compound	symmetry	case	method	remark	result	observed
orthorhombic RhBiTe	Pca2_1	-	DFT-r2SCAN	-	magnetic moment per atom 0.00 μB/atom	-
tetragonal Co8P	I4/mmm	-	DFT-r2SCAN	-	site magnetic moment (max.) 1.88 Bohr magnetons; magnetization 1.69 T; absolute value of the spin polarization at EF 63 %; energy by which FM order is favored over the best competing order 207 meV per magnetic atom	-
monoclinic SnLi2Se3	Cc	-	DFT-r2SCAN	-	density 3.97 g cm⁻³; energy above the convex hull of competing phases -17 meV/atom; energy of cohesion 3.30 eV per atom	SnLi2Se3 (monoclinic): density = 4.078 g/cm³ (single crystal, calculated from X-ray cell)
monoclinic CrLi2Cl4	C2/c	-	r2SCAN+U	-	mean atomic volume 20.5 Å³ per atom	volume = 20.39 Å³/atom (diffraction)
rhombohedral Ti3ScS6	R-3	-	DFT-r2SCAN	-	density 3.38 g cm⁻³; energy above the convex hull of competing phases 43 meV/atom; energy of cohesion 5.32 eV per atom; density of states at the Fermi energy 0.52 per eV per atom	-
hexagonal Sn3Ti2Sc3	P6_3/mcm	-	DFT-r2SCAN	-	theoretical band gap Eg 0.00 eV	-
monoclinic HfPbTl2S4	P2/m	-	r2SCAN+rVV10	-	magnetic moment per atom 0.00 μB/atom	-
tetragonal ZnMgF4	I-4m2	-	DFT-PBE	-	density 3.50 g cm⁻³; energy above the convex hull of competing phases 24 meV/atom; energy of cohesion 4.09 eV per atom	-
Mg5ZnBi3Sb	P3m1	-	HSE06+D3	-	ΔHf -0.29 eV per atom	-
hexagonal Be3Ca3AsP3	P6_3mc	-	DFT-r2SCAN	-	density 2.84 g cm⁻³; energy of cohesion 3.96 eV per atom; density of states at the Fermi energy 0.18 per eV per atom	-
hexagonal Pb3HgRh2Th3	P6_3mc	non-spin-polarized	DFT-r2SCAN	-	density 11.67 g cm⁻³; energy of cohesion 4.79 eV per atom; density of states at the Fermi energy 0.12 per eV per atom	-
orthorhombic RhY3Te4	Amm2	-	r2SCAN+rVV10	-	mean atomic volume 30.9 Å³ per atom	-
NaBiTc2O6	Pmc21	-	DFT-r2SCAN	-	density 7.34 g cm⁻³; energy of cohesion 4.92 eV per atom	-
orthorhombic Ir4CaLiB4	F222	-	DFT-r2SCAN	-	bulk modulus 183 GPa	-
NaVO3	R-3c	-	DFT-r2SCAN	-	magnetic moment per atom 0.00 μB/atom	-
rhombohedral TiKF3	R-3m	-	r2SCAN+U	-	theoretical band gap Eg 1.49 eV	-
rhombohedral Th3Ce2Ba2O11	R-3m	-	r2SCAN+U	the magnetic order is undecided	magnetic moment per atom 0.11 μB/atom	-
orthorhombic TiAlRbO4	Imm2	-	DFT-r2SCAN	-	ΔHf -3.03 eV per atom	-
tetragonal Fe2Ca3O5Cl2	I4/mmm	-	r2SCAN+U+rVV10	-	current spin polarization along the optimal direction 0.0 %; maximum altermagnetic spin splitting 0.00 eV; average altermagnetic spin splitting 0.000 eV	-
monoclinic TiHf2O6	C2/c	-	DFT-PBE	-	mean atomic volume 11.1 Å³ per atom	-
orthorhombic InMgLuSrSe5	Cmc2_1	-	r2SCAN+rVV10	-	mean atomic volume 24.9 Å³ per atom	-
Co2SiO4	I-42d	element: Co	PBEsol+U+V (U and V by linear response)	-	highest PBEsol+U+V on-site magnetic moment 2.53 Bohr magnetons	-
Sr2MgIrO6	I4/m	-	r2SCAN+rVV10	-	site magnetic moment (max.) 1.11 Bohr magnetons; magnetization 0.00 T; energy by which FM order is favored over the best competing order -86 meV per magnetic atom	-
LiFe(PO4)(OH)	P-1	-	r2SCAN+U	-	magnetic moment per atom 0.00 μB/atom	-
Sr2ScUO6	I4/m	-	DFT-PBE	-	mean atomic volume 14.7 Å³ per atom	-
orthorhombic FeRb2O3	Cmcm	-	r2SCAN+U	-	density 4.50 g cm⁻³	-
Al(HF2)F2	R3	-	DFT-r2SCAN	-	ΔHf -3.10 eV per atom	-
trigonal PbMgTe2O6	P3m1	-	DFT-r2SCAN	-	ΔHf -1.47 eV per atom	-
La2NbReN6	Pc	-	r2SCAN+rVV10	-	ΔHf -1.24 eV per atom	-
hexagonal Pb7As6O21Cl2	P6_3/m	-	DFT-HSE06	-	theoretical smallest direct gap 4.01 eV	-
orthorhombic Ag2S	Cmcm	-	DFT-r2SCAN	-	mean atomic volume 20.4 Å³ per atom	Ag2S (P21/c): volume = 18.95 Å³/atom (diffraction)
Cl4O7	P1	-	r2SCAN+D4	-	mean atomic volume 17.9 Å³ per atom	-